Computed values

Compound	Symmetry	System	Method	Theoretical band gap [eV]	expt.
Sn3SSe5	P3m1	-1% equibiaxial strain in (0001)	DFT-LDA	0.36	unstrained Sn3SSe5 (alloy, P-3m1): optical gap 1.41 eV (300 K, piezoreflectance)